formula	space group	system	theory	remark	result	measured
Mo1 N3 Ti1 V1	P2₁/m	-	r2SCAN	-	shear modulus G 215 GPa; modulus of elasticity 532 GPa	-
Ti2Pd5	C2/c	(31-2) surface	r2SCAN	-	E_vac − EF 4.4 eV	-
Ba23 Bi1 S56 Th7 Y1	Amm2	-	HSE06	-	calculated E_gap with SO coupling 1.49 eV	-
Mg2ZnBeTe4	I-4	-	HSE06 with spin-orbit coupling where it matters, averaged at 300 K, over all directions	-	direction-averaged hole mass from HSE06 0.64 m0	-
Cu1 Ga1 I4	I4̄	-	r2SCAN	-	mass density 4.69 g/cm3; energy above the convex hull of competing phases -28 meV/atom; cohesive energy per atom 2.44 eV per atom	-
Sn8TeS7	R3	(11-20) surface	r2SCAN+rVV10	-	E_surf 0.4 J m-2	-
F6 Li3 Tl1	P2₁/c	-	HSE06	-	calculated direct gap Eg^dir 5.44 eV	-
Ag1 Rh1 S2	R3̄m	-	HSE06	-	calculated direct gap Eg^dir 2.20 eV; calculated E_gap with SO coupling 1.68 eV; mass density 5.90 g/cm3; energy above the convex hull of competing phases -53 meV/atom	-
AgW2Se2S2I	Pc	-	r2SCAN+rVV10	-	net magnetic moment μ 0.0 μB per atom	-
Au1 K1 Na2 O2	Ibam	-	r2SCAN	-	net magnetic moment μ 0.0 μB per atom	-
FeSi-type rhodium monosilicide	-	-	r2SCAN	-	cell volume per atom 13 A^3/atom	RhSi (P21/c): volume 13.04 Å³/atom (diffraction)
Be7 Cu16 Si7 Sn1 Sr1 Te32	Cmm2	-	HSEsol	-	cell volume per atom 25 A^3/atom	-
LuCuHfS4	P4122	(001) surface	r2SCAN	-	E_surf 0.7 J m-2	-
Ag1 Ca2 N1	Cmcm	-	PBEsol	-	net magnetic moment μ 0.0 μB per atom	-
O12 Pd3 Ta2 Ti2	C2/m	-	r2SCAN+U	-	net magnetic moment μ 0.0 μB per atom	-
Ga7 O28 Si8 Tc1	P1	-	r2SCAN	the magnetic order is undecided	magnetic energy difference ΔE = E_other − EFM (lowest-energy other order) 0.0 meV per magnetic atom	-
ZrCuGe2	P4/nmm	-	r2SCAN	-	mass density 7.55 g/cm3; energy above the convex hull of competing phases -15 meV/atom; cohesive energy per atom 4.84 eV per atom; N(EF) 0.40 per eV per atom	-
Al1 Ge1 Nd1 O6 Sr1	P4/n	-	HSE06	4f levels left out	calculated direct gap Eg^dir 5.40 eV; calculated E_gap with SO coupling 5.39 eV	-
RuBi2	Pnnm	-	r2SCAN+rVV10	-	cell volume per atom 24 A^3/atom	-
Co1 Zn1	P4/mmm	-	r2SCAN	-	formation energy per atom 0.0 eV per atom	-
Ga3 Li1 Te5	P2₁3	-	r2SCAN+rVV10	-	shear modulus G 19 GPa; modulus of elasticity 48 GPa	-
AgIn23Sb8S48	Pm	-	HSEsol	-	calculated E_gap 1.0 eV	-
Br24 Li6 Sn8 Tl1(111) slab	C2	-	r2SCAN	perhaps lowered by a distortion	E_surf 0.1 J m-2	-
L12 TiCo₃	-	-	r2SCAN	-	cell volume per atom 12 A^3/atom	volume 11.80 Å³/atom (diffraction)